Calculated properties

crystal, space group, case, functional, remark, volume [Å³/atom], experiment
SrSiF₆, #148, -, PBEsol, -, 14.6, -
AuCu, #221, -, PBEsol, -, 14.2, AuCu (P4/mmm): volume = 14.39 Å³/atom (diffraction)
CuScS₂, #115, -, PBEsol, -, 20.3, CuScS2 (P3m1): volume = 18.40 Å³/atom (diffraction)
C₆N₄, #221, -, rVV10, -, 6.7, -
Cu₂MgGeTe₄, #82, -, r2SCAN, -, 28.4, -
ordered TiI₂.₅Br₀.₅, #38, +1% biaxial strain parallel to (001), rev-vdW-DF2, -, 34.3, -
Ag5SbS4, C2/m, -, SOGGA, -, 18.9, Ag5SbS4 (Cmc21): volume = 21.06 Å³/atom (diffraction)
CaPdPO₆, #149, -2.4% biaxial strain parallel to (0001), TM, -, 11.2, -
FePtNi₁₄, #38, -, PBEsol, -, 10.8, -
BiMoN₃, #40, -, r2SCAN, -, 15.6, -
zinc-blende GaN, -, under uniaxial strain of -1.6% in the [110] direction, Tersoff (force field), -, 11.3, unstrained GaN (P63mc): volume = 11.52 Å³/atom (diffraction)
MoCr₅AlGa, #25, -, PBEsol, -, 12.3, -
CoPd, #51, -, SevenNet-l3i5 (machine-learned potential), -, 13.5, -
Al6GaP4As3, R3m, -, PET-OMAD-S (machine-learned potential), -, 21.4, -
Rh₃NiGa₂, #164, under uniaxial strain of -1% in the [1-100] direction, r2SCAN, -, 13.1, -
HfV₂WO₁₀, #75, -, HSE06, -, 13.4, -
CaWF₆, #225, -, r2SCAN, doubtful: two programs disagree under PBEsol, 18.8, -
AlPSSe₃, #1, -, HSE06, -, 26.1, -
anatase (TiO₂), -, -1% biaxial strain parallel to (001), PET-OMat-S (machine-learned potential), -, 11.7, unstrained TiO2 (I41/amd): volume = 11.36 Å³/atom (diffraction)
NbTaGe, #139, -, SevenNet-0 (machine-learned potential), -, 17.5, -
Xe, #225, -, r2SCAN+rVV10, -, 57.3, -
ordered In₀.₈Al₀.₂As₀.₄Sb₀.₆, #44, -, r2SCAN, -, 31.2, -
antiperovskite Ca₃SnO, -, -1.5% biaxial strain parallel to (110), PBE0, -, 22.0, unstrained Ca3SnO (Pm-3m): volume = 22.59 Å³/atom (diffraction)
rock-salt HgTe, Fm-3m, at 4 GPa, MACE-MPA-0 (machine-learned potential), -, 27.3, HgTe (F-43m) at ambient pressure: volume = 34.01 Å³/atom (diffraction)
TiIn₃C₃, #194, -, PET-OMat-S (machine-learned potential), -, 15.5, -
TiWRu₃Co₃, #115, -1% biaxial strain parallel to (100), MACE-MPA-0 (machine-learned potential), -, 13.0, -
Pb2BiTaO6, P4/mmm, -, PBEsol, -, 15.0, -
La₆Co₂Mn, #162, -, HISS, -, 31.4, -
B₄SbAs₃, #215, -, r2SCAN, -, 14.8, -
Ru₄NiAl₅, #12, under uniaxial strain of +1.5% in the [010] direction, r2SCAN, -, 13.1, -
CdIn₈, #139, P = 2 GPa, r2SCAN, -, 24.8, -
B2SbAs, Cm, Cm order with 56% unlike pairs, PET-MAD-S 1.6 (machine-learned potential), -, 15.8, -